DFT results

[r²SCAN+SOC] LaThRu6B4 in P6/mmm: ΔH_f = -0.50 eV/atom
[optB88-vdW] indium monophosphide in I4̄m2, neutral missing In atom, +2% biaxial (001) strain, 32-atom supercell, In-rich conditions (remark: doubtful: it includes the strain energy of another functional's geometry): formation energy = 3.42 eV
[HSE06@PBE] Zn₃SSeTe(010) surface in Cm, 6.1 Å thick film: theoretical minimum vertical band gap = 2.916 eV
[WC] ordered LiTa₀.₅Nb₀.₅O₃(112̄0) surface in R3̄, 7.8 Å thick film (remark: doubtful: the cell's symmetry or starting geometry may have kept it from a lower structure): ionization potential = 6.88 eV
[GGA-PBEsol] pyrite-type zinc diselenide(110) surface, 8.8 Å thick film: average nearest-neighbour interatomic distance = 2.429 angstrom, slab thickness d between the centres of the outermost atoms = 8.716 angstrom, minimum nearest-neighbour distance = 2.368 angstrom
[GGA-PBE] zinc-blende ZnSe in F-43m: volume per atom = 24.2 A^3/atom [measured: volume 22.76 Å³/atom (diffraction)]
[GGA-PBE] FeRuZnGe in I4/mmm: net magnetic moment μ = 0.37 μ_B/atom
[DFT-LDA] beta-trisilicon tetranitride, neutral Si interstitial, 28 atoms/cell: theoretical largest energy gap near the Fermi level = 2.511 eV, theoretical HOMO-LUMO gap = 0.349 eV [measured: undoped Si3N4 (amorphous): band gap 5.0 eV (298 K)]